crystal, space group, system, lab value, functional, remark, result
TaNbSe5, "Cm, monoclinic", -, -, DFT (PBEsol), -, average volume per atom 28.3 Å³ per atom
In3GaP4, "P3m1, trigonal", -, "In0.75Ga0.25P (P63mc): band gap 1.6 eV (nanostructure, 10 K, photoluminescence assigned to band-to-band emission)", HSE06@PBE, -, calculated band-gap energy 1.13 eV
Hg2SeTe, "R-3m, rhombohedral", -, -, PET-MAD-S 1.6 (machine-learned potential), -, ΔH_f -0.08 eV atom⁻¹
Cu2HgSnSe4, I-4, -2% biaxial strain in the (001) plane, -, SevenNet-l3i5 (machine-learned potential), -, E_strained − E_unstrained 3.124 meV per atom; average in-plane stress (tensile positive) -0.991 GPa
Mn4Se3Te, "Pmm2, orthorhombic", [100] axis strained uniaxially by -3.6%, -, DFT-LDA, -, calculated band-gap energy 0.00 eV
Ta2O5, "Pmm2, orthorhombic", biaxially strained by +1% in the (001) plane, unstrained Ta2O5 (Pmmm): volume 12.73 Å³/atom (diffraction), DFT (PBEsol), -, average volume per atom 12.6 Å³ per atom
Co3Al, P-3m1, -, -, DFT (r2SCAN), -, DOS near E_F (about ±0.4 eV) 0.754 states/eV per atom; largest atomic spin magnetic moment 2.048 μ_B
Ag2ZnSiS4, "P-3m1, trigonal", -, -, PBE+D3(BJ), -, DOS near E_F (about ±0.2 eV) 0.401 states/eV per atom
SnGa7, R3, -, -, DFT (r2SCAN), -, DOS near E_F (about ±0.2 eV) 0.375 states/eV per atom
Zn2SnSiO6, "R3, rhombohedral", -, -, hybrid DFT (HSE06), -, calculated E_g (direct) 4.425 eV
trirutile ZnTa2O6, -, [110] axis strained uniaxially by -2.4%, unstrained ZnTa2O6 (Pbcn): band gap 4.36 eV, PBE0@PBE, -, calculated E_g (direct) 5.339 eV
LiAsF6, "R-3, rhombohedral", -3% axial strain along [11-20] at fixed cross-section, -, DFT (PBEsol), -, E_strained − E_unstrained 1.441 meV per atom; tension-positive uniaxial stress -1.081 GPa
Li2CdGe, "Fm-3m, cubic", -, -, DFT (PBE), without LO-TO splitting, maximum zone-center phonon frequency (no LO-TO splitting) 365 cm^-1
Ti3Ta3Al2C4, P3m1, -, -, DFT (PBE), doubtful: it includes the strain energy of another functional's geometry, ΔH_f -0.74 eV atom⁻¹
Ru2CoNiPt4, "R-3m, rhombohedral", in the Ru2CoNiAl4 lattice, -, DFT (PBE), -, DOS near E_F (about ±0.2 eV) 1.333 states/eV per atom; near-E_F spin polarization -6.27 %; largest atomic spin magnetic moment 1.372 μ_B
Sn2GeS6, -, 2D sheet, -, hybrid DFT (HSE06), -, calculated band-gap energy 2.07 eV